Simulation summary

PBEsol run on trigonal KAg₃O₂ in P-3m1, no. 164 (remark: doubtful: it includes the strain energy of another functional's geometry) finished: ΔEf = -0.34 eV per atom
PBE run on LiFeSn4 in I4/mcm finished: net spin moment = 0.00 Bohr magnetons per atom
rev-vdW-DF2 run on tetragonal GaN₅O₁₄ in I-4, no. 82, at a pressure of 3 GPa finished: volume = 10.8 Å³ per atom [expt.: GaN5O14 (C2) at ambient pressure: volume = 12.78 Å³/atom (173 K, diffraction)]
optB86b-vdW run on bcc cobalt metal finished: volume = 10.7 Å³ per atom [expt.: Co (Fm-3m): volume = 11.13 Å³/atom (291 K, diffraction)]
vdW-DF run on orthorhombic TiVO₄ in Imm2, no. 44 finished: net spin moment = 0.17 Bohr magnetons per atom
PET-MAD-S 1.6 (machine-learned potential) run on trigonal ordered ZnSe₀.₅Te₀.₅ in P3m1, no. 156 finished: elastic modulus C44 = 21.85 GPa
PBE run on monoclinic Hf₅NbN₆ in C2/m, no. 12, -1.5% isotropic strain within the (001) plane finished: distance from niobium to the furthest atom in its first coordination sphere = 2.287 angstrom, lattice strain Δd/d0 of the (001) planes = 1.224 %
rev-vdW-DF2 run on Pb3C5 in Cm finished: volume = 18.7 Å³ per atom
PBE run on monoclinic TiMoSi₂ in P2₁/m, no. 11 finished: electronic DOS in a window of about ±0.2 eV centered on the Fermi energy = 0.538 states/eV per atom
PBEsol run on monoclinic Sc₄GaAl₃N₈ in Pm, no. 6, uniaxially strained by -1% along [100] finished: calculated Eg = 0.53 eV
LDA run on ZrTiSi2 in Pmmm, at 8 GPa finished: calculated Eg = 0.00 eV
r2SCAN run on rock salt titanium(III) nitride in Fm-3m, no. 225, biaxially strained by +2% in the (110) plane, cell otherwise fixed finished: electronic DOS in a window of about ±0.2 eV centered on the Fermi energy = 0.420 states/eV per atom, Fermi velocity averaged over the Fermi surface = 7.089 10⁵ m/s